Q: What does r²SCAN+SOC give for Pt₆Ti₂B [Fm3̄m, No. 225]?
A: The net magnetization is 0.30 μB per atom.

Q: What does r2SCAN give for AuSrTeF [P4/nmm, No. 129] (remark: without LO-TO splitting)?
A: The ω_max(Γ) is 254 cm⁻¹.

Q: What does r²SCAN+rVV10 give for BiMn₂Na₃O₆ [C2/m, No. 12] (at a pressure of 15 GPa)?
A: The net magnetization is 0.00 μB per atom.

Task: estimate the HSE06@PBE result for fluorite hafnium oxide.
Answer: computed E_gap 5.60 eV
Measurements on HfO2 (phase not stated) find a band gap of 5.68 eV (approximate value).

Q: What does r2SCAN give for SrPtF6 [Fm-3m] (remark: doubtful)?
A: The electron effective mass is 1.62 m_0.

Task: estimate the MACE-MPA-0+D3(BJ) (machine-learned potential) result for MgZnTiO4 [Cm].
Answer: lowest optical phonon frequency at Γ (imaginary shown as negative) -177.9 cm⁻¹

Task: estimate the PBEsol result for MnAlGe [Pmmn] (spins 90° spiral).
Answer: volume 14.5 Å^3/atom
Experiment gives MnAlGe (P4/nmm) a volume of 15.15 Å³/atom (diffraction).

Task: estimate the HSE06 result for cubic BaZrO3 [Pm-3m] (-3% biaxial strain in the (110) plane, other dimensions held).
Answer: computed E_gap 4.72 eV
Experimentally, unstrained BaZrO3 (perovskite, Pm-3m) has a band gap of 5.0 eV (powder, optical spectroscopy).

Task: estimate the r2SCAN result for CaOF [C2/m] (+2.4% biaxial strain in the (001) plane) (remark: doubtful).
Answer: reciprocal of the direction-averaged inverse hole effective mass 7.454 m_0

Task: estimate the LDA (VWN) result for AuCu3-type Al₃Pu (remark: not the ground state; doubtful).
Answer: net magnetization 1.34 μB per atom

Task: estimate the r2SCAN result for Al₃Mo₃NbTi [Pmm2, No. 25].
Answer: unit-cell parameter a 3.382 Å, length of lattice vector b 4.276 Å, lattice parameter c 8.695 Å, density 6.729 g/cm3, mean nearest-neighbour distance 2.704 Å and minimum first-shell distance around Mo 2.670 Å

Task: estimate the PBEsol result for chromium(III) telluride [R3̄, No. 148].
Answer: net magnetization 1.21 μB per atom
In the lab, Cr2Te3 (P-31c) shows a net moment of 0.8 μB/atom (from magnetisation measurements).

Q: What does r2SCAN give for PbPdMgLi [F4̄3m, No. 216]?
A: The elastic stiffness coefficient c44 is 51.21 GPa, the Voigt-Reuss-Hill Poisson ratio ν_VRH is 0.317, the longitudinal acoustic velocity (polycrystalline average) is 3.672 km/s, the transverse sound velocity v_t of the polycrystalline aggregate is 1.902 km/s and the Debye temperature from elastic wave velocities is 242.1 K.

Q: What does PBEsol give for Cs₃FrH₄O₄ [Cm, No. 8]?
A: The volume is 17.8 Å^3/atom.

Q: What does PBEsol give for KSbTe2 [R3m] (remark: without LO-TO splitting)?
A: The ω_max(Γ) is 158 cm⁻¹.

Q: What does HSE06 give for Na2AgTl3S6 [C2/m] (+0.75% biaxial strain in the (001) plane)?
A: The unit-cell parameter a is 6.863 Å, the length of lattice vector b is 11.66 Å, the lattice parameter c is 6.937 Å, the density is 6.053 g/cm3, the mean nearest-neighbour distance is 2.696 Å and the minimum first-shell distance around Na is 2.841 Å.

Task: estimate the MACE-MPA-0+D3(BJ) (machine-learned potential) result for Al₄In₂As₅Sb [P3m1, No. 156] (under biaxial strain of +1% in the (0001) plane).
Answer: strain energy E_s 2.137 meV per atom and mean in-plane stress σ_∥ (positive = tensile) 1.317 GPa

Task: estimate the MACE-MPA-0 (machine-learned potential) result for LiNaSe [Cmme, No. 67].
Answer: lowest optical phonon frequency at Γ (imaginary shown as negative) -119.0 cm⁻¹

Q: What does MACE-MPA-0 (machine-learned potential) give for AgLi₃Sr₄Te₄F₄ [I4̄2m, No. 121] (uniaxially strained by -3% along [110])?
A: The strain energy E_s is 4.629 meV per atom and the applied uniaxial stress (σ > 0 for tension) is -2.183 GPa.

Q: What does r²SCAN+D3(BJ)-ATM give for Ga₂Li₂SiS₆ [Cc, No. 9]?
A: The lowest optical phonon frequency at Γ (imaginary shown as negative) is 57.19 cm⁻¹, the one-third of the trace of the high-frequency dielectric tensor is 4.683 and the zero-frequency electronic refractive index (directional average) is 2.164.

Q: What does RPA@r²SCAN give for TiSHBr [R3m, No. 160]?
A: The E_form is -1.07 eV/atom.

Task: estimate the rMS-RPBEl result for Ta₂Y₃N₅O₂ [I4/mmm, No. 139] (at a pressure of 15 GPa).
Answer: volume 12.6 Å^3/atom

Task: estimate the r²SCAN+D3(BJ)-ATM result for AlW₄Mo₅ [P4/mmm, No. 123] (with the lattice vectors of Ta₅W₄Al).
Answer: electronic density of states near the Fermi level (within about 0.2 eV) 0.776 states/eV per atom

Task: estimate the PBEsol result for Ag₃Ni₂Y₃ [P6̄2m, No. 189].
Answer: volume 19.6 Å^3/atom

Task: estimate the rVV10 result for HfTa3C2 [C2/m] (remark: doubtful: it includes the strain energy of another functional's geometry).
Answer: E_form -0.58 eV/atom

Q: What does MACE-MPA-0 (machine-learned potential) give for RuMo₂ [P3̄m1, No. 164]?
A: The E_form is 0.17 eV/atom.

Task: estimate the PBEsol result for YAlN2 [C2/m] (remark: without LO-TO splitting).
Answer: ω_max(Γ) 696 cm⁻¹

Task: estimate the SOGGA result for Ni₃S [C2/m, No. 12].
Answer: volume 11.3 Å^3/atom

Q: What does v2-sregTM give for Mg2AlSi2 [Immm] (+1.6% uniaxial strain along [010], other dimensions held)?
A: The electronic density of states near the Fermi level (within about 0.2 eV) is 0.352 states/eV per atom.

Q: What does RS-DDH give for CH₃SiNO [Pnma, No. 62] (under biaxial strain of -1% in the (001) plane)?
A: The computed E_gap is 9.27 eV.

Task: estimate the HSE06 result for BiAlCa₂O₆ [Fm3̄m, No. 225].
Answer: density 5.721 g/cm3, mean nearest-neighbour distance 2.072 Å, unit-cell parameter a 7.821 Å and ⟨d⟩ from the Ca site to its 12 NNs 2.766 Å

Task: estimate the rVV10 result for C14H26PdO6 [P-1].
Answer: K_0 12 GPa